First-principles data

According to PBEsol, the (110) surface of Cu (space group Fm-3m) (8.9 Å film) has a work function of 4.46 eV. Measurements on the (110) surface of Cu (Fm-3m) find a work function of 4.7 eV (fcc, (110) face). At the optB86b-vdW level, Bi substituting for Pb in PbSiGe2 (space group Pmn21) (25% Bi) shows a N(E) within ~0.4 eV of E_F of 0.228 states/eV per atom. According to PBEsol, the (11-20) surface of Cu2InAlO4 (space group P-3m1) (4.6 Å film) has a γ_surf of 1.04 J/m2. According to PBE, the (0001) omega-phase titanium surface (15.8 Å thick film) (remark: doubtful: it includes the strain energy of another functional's geometry) has a γ_surf of 2.51 J/m2. As measured, Ti (phase not stated) has a mean surface energy of 1.7 J/m² (high temperature, printed temperature unit doubtful). At the HSE06@PBE level, a neutral Al-on-In antisite in In2GaAlO6 (space group P-6m2) (30-atom cell) shows a theoretical maximum bandgap in the neighbourhood of the Fermi energy of 3.372 eV and a theoretical HOMO-LUMO gap of 3.372 eV. At the PBEsol level, S substituting for Cl (site 1 of 3) in K6Cl5Br (space group C2/m) (20% S) shows a lattice parameter a of 23.52 Å, a b lattice parameter of 4.358 Å, a doped-site bond distance d_avg, averaged over the 6 nearest neighbours of 3.206 Å and a relative variation of the volume per atom of 1.101 %. At the PBEsol level, the (110) fct PtFe surface (5.7 Å thick film) shows a work function of 5.09 eV. At the LDA level, a (0001) thin film of nickel (Ni) (≈8-Å-thick layer) shows a work function of 5.52 eV. At the PBEsol level, a neutral Cd_{Te} center (next to 4 Cd) in Cd4MnTe5 (space group I-4) (pure-element reservoirs, 30-atom supercell) shows a ΔE_f of 2.97 eV. At the revPBE+D3(BJ) level, the (11-20) InBP2 surface (space group R3m) (3.7 Å thick film) shows a theoretical E_g of 1.20 eV. According to PBEsol, an Y_{Li} center in CsCl-type LiHg (space group Pm-3m) (on 1 of 16 sublattice sites) has a N(E) within ~0.4 eV of E_F of 0.342 states/eV per atom. At the PBEsol level, Mo8MnCoPt2Ni4 (space group I4/mmm) shows an average volume per atom of 13.3 Å³/atom. At the PBEsol level, GaAl3N4 (space group P3m1) shows an average volume per atom of 10.7 Å³/atom. At the Stillinger-Weber (force field) level, Zn3CdS2SeTe (space group Cm) shows a bulk modulus B_0 of 76 GPa. According to MACE-MPA-0 (machine-learned potential), the (0001) phenacite-type germanium(IV) nitride surface (7.7 Å thick film) has a γ_surf of 1.77 J/m2. At the PBE+D3(BJ) level, a N_{S} center (site 4 of 5) in W4S5Se3 (space group P3m1) (on 1 of 15 sublattice sites) shows a substitutional energy of 1.81 eV. According to PBE, a neutral O_{i} center in Li16Nb2N8O (space group R-3) (cell size N_atoms = 27) has a greatest distance moved by any host atom of 0.602 Å. According to r²SCAN+D3(BJ), a neutral H_{i} center in WMo3S7Te (space group P3m1) (pure-element reservoirs, 36-atom supercell) has a ΔE_f of 0.87 eV. According to Stillinger-Weber (force field), Cd2Hg2TeSe3 (space group P3m1) has an average volume per atom of 29.3 Å³/atom. At the PBE+D3(BJ) level, NbWTe4 (space group Pmn21) shows a lattice parameter a of 3.495 Å, a b lattice parameter of 6.456 Å, a c-axis length of 13.12 Å, a theoretical density of 8.827 g/cm3, a mean nearest-neighbor separation of 2.752 Å and an average interlayer spacing of 6.562 Å. At the PET-OMat-S (machine-learned potential) level, Ti4CoAlN2 (space group P-6m2) shows a formation enthalpy of -1.09 eV atom⁻¹. At the r2SCAN level, a Sb_{Si} center (next to 6 Ni and 3 Pd) in PdNiSi (space group P31m) (on 1 of 9 sublattice sites) shows a substitutional energy of 1.90 eV. According to PBE, CoNiCd2Sb8 (space group P-1) has an average distance from Co to its 6 nearest neighbors of 2.565 Å. According to PET-OMat-S (machine-learned potential), MnP-type CrP (space group Pnma) has an average volume per atom of 12.2 Å³/atom. Measurements on CrP (Pnma) find a volume of 12.47 Å³/atom (diffraction).